When simple cubic bismuth (space group Pm-3m) is calculated with rev-vdW-DF2, the volume per atom is 35.9 Å^3/atom. Measurements on Bi (R-3m) find a volume of 35.38 Å³/atom (diffraction).

We ran DFT-PBEsol on Ag5Al6 (space group Immm) (at 6 GPa) and found that its volume per atom is 15.9 Å^3/atom.

When monoclinic AlSBr (space group P21/m) is calculated with PET-OMAD-S+D3(BJ) (machine-learned potential) (remark: doubtful: it relaxed to a cell whose proportions differ from the given one's by over 8%), the formation energy is -1.21 eV per atom.

When tetragonal BeMnO2 (space group I-42d) (in the BeMgO2 lattice) is calculated with PBEsol+DMFT, the largest long-lived d-shell local moment in the paramagnetic state is 4.783 μB and the max. instantaneous d moment is 4.806 μB.

We ran DFT (r2SCAN) on triclinic BeHgGe2As4 (space group P1) and found that its volume per atom is 22.5 Å^3/atom.

We ran MS1 on Sc4ZrAg (space group P4/mmm) and found that its density of states within about 0.2 eV of the Fermi energy is 1.317 states/eV per atom.

When monoclinic C8H8BrNSe2 (space group P21) is calculated with r²SCAN+D3(BJ), the formation energy is -0.01 eV per atom.

When MgMoF6 (space group P-31c) (+1.6% biaxial strain in the (0001) plane, other dimensions held) is calculated with DFT-PBEsol, the calculated band gap Eg is 0.00 eV.